Computed values

crystal; space group; method; remark; result; experiment
2H-tin(IV) sulfide; -; r2SCAN; -; bulk modulus 25 GPa; bulk modulus = 27.9 GPa
C-type yttrium(III) oxide; -; LDA; -; formation energy -3.93 eV/atom; formation enthalpy = -1906 kJ/mol (C-type (bcc), 298.15 K)
zinc-blende GaAs; F-43m; BLYP; -; volume 25.1 Å³/atom; volume = 22.59 Å³/atom (diffraction)
Ba5In4Te4S7; Imm2; HSE06+D3; -; formation energy -1.54 eV/atom; -
scheelite-type potassium periodate; -; PBEsol; of the electrons alone, at long wavelengths; "refractive index 1.69; birefringence 0.0442"; refractive index = 1.6205 (tetragonal, at 589 nm)
Cs2AgF4; Cmce; r²SCAN+D3; -; "lattice constant a 14.260 Å; lattice constant b 6.406 Å; lattice constant c 6.405 Å"; -
HoRh; Pm-3m; PBEsol; 4f moments left out; magnetic moment 0.00 μB/atom; -
orthorhombic silicon diselenide; -; vdW-DF2; -; formation energy -0.34 eV/atom; formation enthalpy = -180 kJ/mol (298 K, thermochemical tables)
CoBr2 (cobalt dibromide); P-3m1; BEEF-vdW; in its own antiferromagnetic order; magnetic moment 0.00 μB/atom; -
Bi2Mo3O12 (dibismuth trimolybdenum dodecaoxide); P21/c; revPBE+D3; "D3 may have made this false; it relaxed far from the starting structure"; volume 14.5 Å³/atom; volume = 13.99 Å³/atom (diffraction)
MoSi2-type OsAl2; -; r²SCAN0; -; formation energy -0.85 eV/atom; -
calcite-type FeBO3; R-3c; vdW-DF2; -; formation energy -2.06 eV/atom; -